Calculated properties

* Ca2MgS3 in Cc: DFT (PBEsol) average volume per atom 27 A^3/atom
* BaZrF6 in Fm-3m: PET-MAD-S 1.6 (machine-learned potential) average volume per atom 25 A^3/atom; vs measured: BaZrF6 (Cmme): volume 15.02 Å³/atom (293 K, diffraction)
* In3AlAsP3 in Pmm2: r2SCAN0+SOC average volume per atom 25 A^3/atom
* Sr2Al3Ge in Pmm2: MS-B86bl average volume per atom 28 A^3/atom
* Ag2HgSe4 in I41/a: DFT (PBEsol) average volume per atom 22 A^3/atom
* chalcopyrite CdSnP2 in I-42d: DFT (LDA) average volume per atom 24 A^3/atom
* PdNi4AlP in P4/mmm: DFT (r2SCAN) average volume per atom 12 A^3/atom
* ZrPt2S2Te4 in P3m1: rVV10 average volume per atom 25 A^3/atom
* Mo5WPt2 in C2/m: MACE-MPA-0 (machine-learned potential) average volume per atom 16 A^3/atom
* MgIn2SeSTe2 in P1: DFT (PBEsol) average volume per atom 31 A^3/atom
* RuRh3 in I4/mmm: PET-MAD-S 1.6 (machine-learned potential) average volume per atom 14 A^3/atom
* ZrCu2Ga in Fm-3m: DFT (r2SCAN) average volume per atom 15 A^3/atom
* tetragonal zircon BiVO4 in I41/amd: PET-MAD-S 1.6 (machine-learned potential) average volume per atom 14 A^3/atom; vs measured: volume 14.63 Å³/atom (diffraction)
* Ti4GaSn in P-6m2: optB86b-vdW average volume per atom 17 A^3/atom
* AuInBi in P63mc: DFT (r2SCAN) average volume per atom 27 A^3/atom
* Ca4Ag3AuSb4 in Imm2: DFT (PBEsol) average volume per atom 25 A^3/atom